Computed values

[optB88-vdW] trigonal ordered Si0.5Ge0.375Sn0.125 (P3m1, trigonal): density of states within about 0.2 eV of the Fermi level = 0.056 states/eV per atom
[DFT-PBEsol] rhombohedral Ga1 Ge1 Ta3 V3 (R3, rhombohedral): lattice constant a = 7.022 Å, lattice constant c = 8.453 Å, density = 11.56 g/cm³, mean distance to the nearest neighbour = 2.529 Å, shortest distance from Ga to its first shell of neighbours = 2.739 Å, longest distance from Ga to its first shell of neighbours = 2.808 Å
[PBE+D3(BJ)] 2H-WSe2, applied [1-100]–[0001] shear of +3% (remark: doubtful): electron effective mass = 0.45 m_e
[HSE06@PBE] CsAuBr2Cl (Cm) (remark: doubtful: the step to a band edge, which was taken from another method's bands, may not hold here): computed band gap = 0.66 eV
[DFT (LDA)] GaB3N2As2 (Pmm2) (remark: doubtful: the gap is so narrow that the bands may be inverted): hole mass (harmonic mean over directions) = 0.236 m_e
[DFT-PBE] Hf1 Nb1 Se4, two-dimensional crystal: density of states within about 0.2 eV of the Fermi level = 0.413 states/eV per atom
[DFT-PBE] rhombohedral Al4 Au1 Ge2 Nd1 (R-3m, rhombohedral), -1% isotropic strain within the (10-10) plane: lattice constant a = 4.259 Å, lattice constant c = 31.66 Å, density = 6.003 g/cm³, mean distance to the nearest neighbour = 2.643 Å, shortest distance from Nd to its first shell of neighbours = 3.044 Å, longest distance from Nd to its first shell of neighbours = 3.057 Å [measured: unstrained Al4 Au1 Ge2 Nd1 (rhombohedral, triangular Nd layers, R-3m): a = 4.226, c = 31.359 Å (single crystal, hexagonal setting, X-ray diffraction)]
[revTPSS] rhombohedral ordered In0.2Al0.8Sb (R3m, rhombohedral), keeping the InGa4Sb5 lattice: computed band gap = 0.90 eV
[DFT-r2SCAN] rutile HfO2: computed smallest direct gap = 4.532 eV [measured: HfO2 (phase not stated): smallest direct gap 5.9 eV]
[PET-OMAD-S (machine-learned potential)] rhombohedral ordered Sn0.5Ge0.5Te (R-3m, rhombohedral), applied [1-100]–[0001] shear of +4.5%: energy relative to the unstrained cell = 8.985 meV/atom, shear stress = 2.287 GPa
[DFT-PBE] trigonal Mn1 S5 Zn4 (P3m1, trigonal), ordering with P3m1 symmetry, 10% of pairs unlike: volume = 20.6 Å³/atom
[DFT-PBE] Ca2PI (R-3m): electron effective mass = 0.49 m_e